DFT results

We ran PET-MAD-S 1.6 (machine-learned potential) on TaV₄ (R3̄m) (remark: without LO-TO splitting) and found that its highest-frequency Γ mode without LO–TO splitting is 230 cm⁻¹.
We ran r2SCAN on Ge₂Sn₃ (R3m) (biaxially strained by +1.5% in the (0001) plane) and found that its mean atomic volume is 30.8 Å³/atom.
When tricopper germanide (Pm3̄m) is calculated with r2SCAN (remark: without LO-TO splitting), the highest-frequency Γ mode without LO–TO splitting is 221 cm⁻¹.
We ran PBEsol on Bi₂Mg₂NaCs (P4mm) and found that its arithmetic mean of the Voigt and Reuss shear moduli is 7.51 GPa, its polycrystalline Young's modulus (Hill) is 19.65 GPa, its C11 is 46.92 GPa, its C12 is 3.98 GPa and its C13 is 10.01 GPa.
We ran r2SCAN on CdSr₂Sb₂ (Cmc2₁) (uniaxial strain ε = +1% along [001]) and found that its wavenumber of the lowest-lying optical phonon at the Brillouin zone centre (negative if imaginary) is 51.92 cm⁻¹.
When Sr2IrRuFe2Ge4 (C222) is calculated with HSEsol (remark: doubtful), the mean atomic volume is 18.2 Å³/atom.
When InZnHf₄N₂ (P6̄m2) is calculated with SevenNet-0 (machine-learned potential), the wavenumber of the lowest-lying optical phonon at the Brillouin zone centre (negative if imaginary) is 36.58 cm⁻¹.
We ran LAK on Hg₃CdTe₄ (I4̄2m) and found that its mean atomic volume is 37.9 Å³/atom.
We ran LAK on antiperovskite Mg₃NSb (biaxially strained by -1.6% in the (001) plane) and found that its calculated minimum direct band gap is 0.992 eV. Experimentally, Mg3NSb (Pm-3m) has a smallest direct gap of 1.3 eV (film, 295 K, optical absorption onset).
We ran r2SCAN on GaCuBa (P6̄m2) and found that its mean atomic volume is 26.7 Å³/atom.
When Zn₂BeCdS₄ (R3m) is calculated with PET-OMat-S (machine-learned potential), the C44 is 25.08 GPa, the polycrystalline Poisson's ratio ν (Hill average) is 0.309, the polycrystalline longitudinal elastic wave velocity v_l is 5.182 km s⁻¹, the v_t (polycrystal) is 2.723 km s⁻¹ and the θ_D^el is 333.4 K.
We ran BLYP on SnNiAu₂ (P4/mmm) and found that its mean atomic volume is 18.4 Å³/atom.
When GeSb2Se4 (R-3m) is calculated with PBE0, the calculated VBM–CBM gap is 0.98 eV.
When ZnHg₃S₄ (I4̄2m) is calculated with GAM, the wavenumber of the lowest-lying optical phonon at the Brillouin zone centre (negative if imaginary) is 29.73 cm⁻¹.
We ran PBEsol on Na₂SICl₃Br₂ (Fmm2) (remark: doubtful) and found that its hole effective mass (harmonic mean over directions) is 0.923 m_e.
We ran MACE-MPA-0 (machine-learned potential) on lead monotelluride (P6₃/mmc) (biaxially strained by -2.4% in the (112̄0) plane) and found that its energy relative to the unstrained structure is 7.701 meV/atom and its direction-averaged in-plane stress σ_ip (positive for tension) is -1.403 GPa.
When Bi₂CeLi₃ (P3̄m1) (biaxially strained by +1.5% in the (101̄0) plane) is calculated with HISS, the largest single-site spin moment (m_max) is 1.008 Bohr magnetons, the energy relative to the unstrained structure is 2.902 meV/atom and the direction-averaged in-plane stress σ_ip (positive for tension) is 1.267 GPa.
We ran SCAN0 on calcium zinc oxysulfide (P6₃mc) (uniaxially strained by +1.5% along [112̄0], zero transverse strain) and found that its calculated VBM–CBM gap is 4.96 eV. Experimentally, unstrained CaZnOS (P63mc) has a band gap of 4.27 eV (powder, diffuse reflectance).
We ran r2SCAN on In2Sc2AlN5 (R3m) (on the lattice of Y2Sc2AlN5) (remark: without LO-TO splitting) and found that its highest-frequency Γ mode without LO–TO splitting is 631 cm⁻¹.
We ran PET-OMat-S+D3(BJ) (machine-learned potential) on MgTe (R-3m) (-1% uniaxial strain along [11-20]) and found that its wavenumber of the lowest-lying optical phonon at the Brillouin zone centre (negative if imaginary) is 62.60 cm⁻¹.
We ran r2SCAN+D4 on GaInO₃ (Cmc2₁) (uniaxial strain ε = +0.75% along [100]) and found that its calculated minimum direct band gap is 2.272 eV. In experiments on unstrained GaInO3 (β-Ga2O3 type, C2/m), the band gap is 3.3 eV (approximate).
We ran PET-OMat-S (machine-learned potential) on AlGaScN₃ (P3m1) (uniaxial strain ε = +1% along [11̄00]) and found that its κ_l,avg (300 K) is 5.908 W/(m K), its κ_lat ⊥ c at 300 K is 6.446 W/(m K), its c-axis component of the lattice thermal conductivity tensor at 300 K is 4.832 W/(m K) and its average lattice thermal conductivity of the isotopically pure crystal at 300 K is 5.919 W/(m K).
When lanthanum orthotantalate (I4₁/a) is calculated with evGW@r2SCAN, the calculated VBM–CBM gap is 7.92 eV.
When IrCo₃Ba₂As₄ (C222) is calculated with HSE06 (remark: doubtful), the mean atomic volume is 21.1 Å³/atom.